1. monoclinic Sr<sub>3</sub>Ga<sub>2</sub>Ge<sub>4</sub>O<sub>14</sub> (space group C2, no. 5): hybrid DFT (HSE06) calculated minimum direct band gap 4.92 eV, calculated E<sub>gap</sub> with SO coupling 4.87 eV, ρ 5.04 g/cm³, ΔE vs. competing phases -3 meV atom⁻¹
2. orthorhombic BaLu<sub>2</sub>Te<sub>4</sub> (space group Pnma, no. 62): hybrid DFT (HSE06) calculated minimum direct band gap 1.40 eV
3. tetragonal chalcocite (Cu<sub>2</sub>S): hybrid DFT (HSE06) calculated minimum direct band gap 1.95 eV [lab value: Cu2S (monoclinic low chalcocite, P21/c): smallest direct gap = 1.28 eV (nanostructure, film, UV-visible reflectance)]
4. monoclinic Gd<sub>2</sub>Ni<sub>2</sub>O<sub>5</sub> (space group C2/c, no. 15): hybrid DFT (HSE06) calculated minimum direct band gap 3.65 eV, calculated E<sub>gap</sub> with SO coupling 3.57 eV
5. stannite Cu2ZnGeS4 (space group I-42m): hybrid DFT (HSE06) calculated minimum direct band gap 1.64 eV [lab value: band gap = 2.25 eV (stannite, 300 K, direct)]
6. chalcopyrite MgSnAs<sub>2</sub> (space group I-42d, no. 122): r²SCANh calculated minimum direct band gap 1.45 eV, calculated E<sub>gap</sub> with SO coupling 1.37 eV, ρ 4.43 g/cm³, ΔE vs. competing phases -44 meV atom⁻¹
7. pyroxene-type BiGaO<sub>3</sub>: hybrid DFT (HSE06) calculated minimum direct band gap 3.18 eV, calculated E<sub>gap</sub> with SO coupling 2.96 eV, ρ 7.74 g/cm³, ΔE vs. competing phases 15 meV atom⁻¹
8. rhombohedral ordered Ba<sub>0.5</sub>Sr<sub>0.5</sub>O (space group R-3m, no. 166): hybrid DFT (HSE06) calculated minimum direct band gap 4.00 eV
9. rhombohedral CdAlSbSe (space group R3m, no. 160): HSE06+D3 calculated minimum direct band gap 1.36 eV, ρ 5.09 g/cm³, ΔE vs. competing phases -4 meV atom⁻¹
10. monoclinic Cu<sub>2</sub>Al<sub>2</sub>TeS<sub>3</sub> (space group C2, no. 5): hybrid DFT (HSE06) calculated minimum direct band gap 2.38 eV
11. C2F4 (space group P21/c): hybrid DFT (HSE06) calculated minimum direct band gap 6.42 eV
12. orthorhombic LaBiTe (space group Pnma, no. 62): hybrid DFT (HSE06) calculated minimum direct band gap 0.75 eV
13. monoclinic CdAl<sub>4</sub>O<sub>7</sub> (space group C2/c, no. 15): DFT (r2SCAN) calculated minimum direct band gap 3.80 eV
14. orthorhombic Li<sub>2</sub>HfO<sub>3</sub> (space group Cmmm, no. 65): hybrid DFT (HSE06) calculated minimum direct band gap 6.23 eV
15. trigonal Mg<sub>2</sub>SnO<sub>4</sub> (space group P-3m1, no. 164): hybrid DFT (HSE06) calculated minimum direct band gap 3.72 eV
16. tetragonal ordered AlSb<sub>0.5</sub>As<sub>0.5</sub> (space group I-42d, no. 122): HSE06+D3 calculated minimum direct band gap 1.77 eV, calculated E<sub>gap</sub> with SO coupling 1.62 eV, ρ 4.17 g/cm³, ΔE vs. competing phases 17 meV atom⁻¹
17. orthorhombic Nd<sub>3</sub>AlTe<sub>6</sub> (space group Cmc2<sub>1</sub>, no. 36): HSE06+D3 (remark: 4f levels left out) calculated minimum direct band gap 1.53 eV
18. cubic RbClO<sub>4</sub>: hybrid DFT (HSE06) calculated minimum direct band gap 7.23 eV, calculated E<sub>gap</sub> with SO coupling 7.23 eV
19. 9R-BaSiO<sub>3</sub>: hybrid DFT (HSE06) calculated minimum direct band gap 5.59 eV, calculated E<sub>gap</sub> with SO coupling 5.32 eV
20. Sr2La2O5 (space group Cmce): PBE0 calculated minimum direct band gap 5.69 eV, calculated E<sub>gap</sub> with SO coupling 5.65 eV, ρ 6.20 g/cm³, ΔE vs. competing phases 82 meV atom⁻¹
21. monoclinic Ca<sub>4</sub>CoNi<sub>2</sub>C<sub>5</sub> (space group C2/m, no. 12): r²SCAN+rVV10 calculated minimum direct band gap 0.35 eV
22. Rb3TeSe2 (space group P-62m): hybrid DFT (HSE06) calculated minimum direct band gap 1.86 eV
23. SrNb2O6 (space group Pbcn): hybrid DFT (HSE06) calculated minimum direct band gap 5.48 eV, calculated E<sub>gap</sub> with SO coupling 5.47 eV, ρ 5.07 g/cm³, ΔE vs. competing phases 10 meV atom⁻¹ [lab value: SrNb2O6 (P21/c): band gap = 4.18 eV (powder, UV-vis diffuse reflectance absorption edge); SrNb2O6 (monoclinic, P21/c): density = 5.11 g/cm³ (298 K)]
24. enargite-type Cu<sub>3</sub>PSe<sub>4</sub>: hybrid DFT (HSE06) calculated minimum direct band gap 1.09 eV [lab value: band gap = 1.35 eV (optical band gap)]
25. tetragonal KAlTe<sub>2</sub> (space group I4/mcm, no. 140): hybrid DFT (HSE06) calculated minimum direct band gap 2.59 eV, ρ 4.06 g/cm³, ΔE vs. competing phases 11 meV atom⁻¹
26. CaZn(CO3)2 (space group R-3): hybrid DFT (HSE06) calculated minimum direct band gap 7.11 eV
27. tetragonal Ba<sub>5</sub>Bi<sub>3</sub>F (space group I4/mcm, no. 140): hybrid DFT (HSE06) calculated minimum direct band gap 1.03 eV
28. orthorhombic LaSb<sub>3</sub>O<sub>9</sub> (space group Cmcm, no. 63): hybrid DFT (HSE06) calculated minimum direct band gap 3.51 eV, calculated E<sub>gap</sub> with SO coupling 3.52 eV
29. Ba4ZrRu3O12 (space group R-3m): DFT (r2SCAN) calculated minimum direct band gap 0.37 eV
30. orthorhombic ZnGa<sub>2</sub>GeN<sub>4</sub> (space group Pmn2<sub>1</sub>, no. 31): DFT (r2SCAN) calculated minimum direct band gap 2.32 eV [lab value: ZnGa2GeN4 (alloy, P63mc): band gap = 3.02 eV]
31. orthorhombic LaZrSbO<sub>6</sub> (space group Pna2<sub>1</sub>, no. 33): r²SCANh calculated minimum direct band gap 5.20 eV, calculated E<sub>gap</sub> with SO coupling 5.12 eV, ρ 6.16 g/cm³, ΔE vs. competing phases 0 meV atom⁻¹
32. InVO4 (space group Cmcm): HSE06+D3 calculated minimum direct band gap 4.85 eV, ρ 4.81 g/cm³, ΔE vs. competing phases -50 meV atom⁻¹ [lab value: InVO4 (phase not stated): density = 4.61 g/cm³ (crystalline phase)]